First-principles data

| crystal | symmetry | system | method | remark | theoretical band gap [eV] | experiment |
|---|---|---|---|---|---|---|
| AlTaTiC | #187 | - | WC | - | 0.00 | - |
| AlInS3 | #194 | - | GW (G0W0 from PBE) | - | 2.19 | - |
| Ba2BiNbO6 | Amm2 | at 2.5 GPa | DFT-r2SCAN | - | 0.00 | Ba2BiNbO6 (double perovskite, R-3): band gap 2.8 eV (film, 300 K, UV-vis-NIR absorption) |
| rutile MgF2 | P42/mnm | -0.5% biaxial strain in the (001) plane | HSE06@PBE | - | 9.38 | unstrained MgF2 (P42/mnm): band gap 12.4 eV (reflectance) |
| Ni3FeLi2O8 | #166 | - | DFT-PBEsol | doubtful | 0.00 | - |
| InAg2Sb | #139 | pressure: 4 GPa | DFT-PBEsol | - | 0.00 | - |
| ordered In0.8Al0.2P | #160 | under uniaxial strain of +2% in the [0001] direction, other dimensions fixed | vdW-DF-cx | - | 0.87 | In0.8Al0.2P (P63mc): band gap 1.8 eV (nanostructure, 300 K, broad cathodoluminescence peak assigned to the shell) |
| VNb2TaO10 | #6 | under uniaxial strain of +1.2% in the [010] direction | DFT-HSE06 | - | 2.77 | - |
| L11 PtPd | R-3m | -3% biaxial strain in the (0001) plane, other dimensions held | DFT-PBEsol | - | 0.00 | - |
| ZnSr2N2 | #139 | (100)-plane biaxial strain: +2% | GW (G0W0 from PBE) | - | 1.42 | - |
| In2GeSiO7 | #8 | (001)-plane biaxial strain: -2.25% | DFT-PBEsol | - | 2.54 | - |
| Cd3SSeTe | #44 | (001) plane strained biaxially by +2%, remaining dimensions unchanged | HSE06@PBE | - | 1.09 | - |
| HfSi4Ge5 | Cm | - | DFT-PBE | - | 0.00 | - |
| TaVSiGe | #47 | - | DFT-PBE | - | 0.00 | - |
| ordered Mo0.5W0.5Se2 | - | 2D sheet | optB86b-vdW | - | 1.51 | - |
| C | #148 | - | GW (G0W0 from PBE) | - | 4.70 | C (diamond II, Fd-3m): band gap 5.47 eV |